How well do first-principles methods describe NaLi2BO3 (P21/c)?

Volume
- calculated, DFT (r2SCAN): 9.63 Å³/atom
- lab: 9.78 Å³/atom (diffraction)

Density
- calculated, DFT (r2SCAN): 2.36 g/cm³
- lab: 2.28 g/cm³ (single crystal, directly measured density)
- lab: 2.32 g/cm³ (single crystal, calculated from the measured cell, X-ray diffraction)